First-principles data

Hg1 Mg1 S4 Zn2 [P3m1] by PET-OMat-S (machine-learned potential) → V/N 23 Å³ per atom
fcc elemental silver by r²SCAN → V/N 17 Å³ per atom [observed: volume 17.05 Å³/atom (293 K, diffraction)]
Pb4 S2 Se1 Te1 [C2/m] by revTPSS → V/N 29 Å³ per atom
HfO2 [P42/nmc] by LDA → V/N 11 Å³ per atom [observed: HfO2 (P21/c): volume 11.53 Å³/atom (diffraction)]